First-principles data

| Crystal | Space group | Case | Method | Remark | Result | experimental value |
|---|---|---|---|---|---|---|
| ordered Hf$_{0.8}$Zr$_{0.2}$S$_{2}$ | C2/m, #12 | - | PBEsol | - | density of states within about 0.4 eV of the Fermi level 0.225 states/eV per atom | - |
| Mo$_{3}$SnSe$_{8}$ | Pmm2, #25 | on the lattice of Mo3SnS8 | rev-vdW-DF2 | - | density of states within about 0.4 eV of the Fermi level 0.299 states/eV per atom | - |
| Pb$_{2}$SrZr$_{3}$O$_{9}$ | P4/mmm, #123 | - | PBE | doubtful | mean electron mass 0.60 m_e | - |
| ordered Nb$_{0.8}$Ta$_{0.2}$N | C2/m, #12 | - | PBEsol | - | density of states within about 0.2 eV of the Fermi level 0.392 states/eV per atom | - |
| K$_{2}$Cd$_{3}$Te$_{4}$ | P$\bar{4}$3m, #215 | at 1 GPa | HSE06@PBE | - | calculated band gap 1.55 eV | K2Cd3Te4 (phase not stated) at ambient pressure: band gap 2.26 eV |
| GeBi$_{2}$Te$_{4}$ | - | free-standing 2D crystal, +0.8% biaxial strain in its plane | PBEsol | - | energy relative to the unstrained cell 0.953 meV/atom; mean in-plane stress, positive in tension 0.832 N/m | - |
| Mg$_{2}$AsCl | P3m1, #156 | - | PBEsol | - | lowest optical phonon at the zone centre (negative if imaginary) 73.11 cm⁻¹ | - |
| fluorite-type CoSi2 | Fm-3m | - | LDA | - | density of states within about 0.2 eV of the Fermi level 0.333 states/eV per atom; mean Fermi velocity 7.622 10⁵ m/s | - |
| Sc$_{2}$GaAl$_{3}$N$_{6}$ | Cm, #8 | +2% uniaxial strain along [001] | LDA | - | mean electron mass 0.29 m_e | - |
| MgZnFe2F10 | C2 | - | r2SCAN | not the ground state | density 3.784 g/cm³; mean distance to the nearest neighbour 1.916 Å; lattice constant a 8.465 Å; lattice constant b 6.100 Å; lattice constant c 7.438 Å; β of the conventional cell 116.6 ° | - |
| In$_{3}$Se$_{2}$S | Cm, #8 | - | PBE+D3(BJ) | - | mean electron mass 0.09 m_e | - |
| GaAlAsSb | R3m | -2% biaxial strain in the (10-10) plane | PBE | without LO-TO splitting | top optical phonon 327 cm-1 | - |
| In$_{3}$SbP$_{2}$ | I$\bar{4}$m2, #119 | - | PBE0 | - | calculated band gap 0.90 eV | - |
| HfV2C2Si | P3m1 | - | MACE-MPA-0 (machine-learned potential) | - | bulk modulus 178 GPa | - |
| ordered Cd$_{1.5}$Zn$_{1.5}$P$_{2}$ | P$\bar{4}$3m, #215 | - | PET-OMat-S (machine-learned potential) | - | bulk modulus 56 GPa | - |
| InGaO$_{3}$ | Pm$\bar{3}$m, #221 | - | PBEsol | - | volume 11.3 Å³/atom | InGaO3 (P63/mmc): volume 11.42 Å³/atom (diffraction) |
| Ti$_{2}$VSnSe$_{8}$ | P$\bar{3}$m1, #164 | - | PBE+D3(BJ) | - | energy of formation -0.77 eV/atom | - |
| Ti$_{3}$Pd$_{4}$NiSi$_{8}$ | Pm, #6 | - | PBE | - | volume 14.7 Å³/atom | - |
| TiTaW$_{2}$Mo$_{4}$ | R$\bar{3}$m, #166 | +0.5% biaxial strain in the (0001) plane | SevenNet-0 (machine-learned potential) | - | volume 16.3 Å³/atom | - |
| PtPd2NiSi4 | Pm | - | r2SCAN | - | density of states within about 0.2 eV of the Fermi level 0.244 states/eV per atom | - |
| Al4Hf3C6 | R-3m | - | r2SCAN | - | density of states within about 0.4 eV of the Fermi level 0.126 states/eV per atom | - |
| ordered W$_{0.5}$Mo$_{0.5}$O$_{2}$ | P2$_{1}$/c, #14 | - | LDA | doubtful: it includes the strain energy of another functional's geometry | energy of formation -2.28 eV/atom | - |
| Sn$_{3}$N$_{4}$ (tin nitride) | I$\bar{4}$3d, #220 | - | LDA | - | volume 14.3 Å³/atom | - |
| ScIn$_{3}$O$_{6}$ | R32, #155 | R32 order with 50% unlike pairs | PBEsol | doubtful: it includes the strain energy of another functional's geometry | energy relative to the R3 order 0.819 meV/atom | - |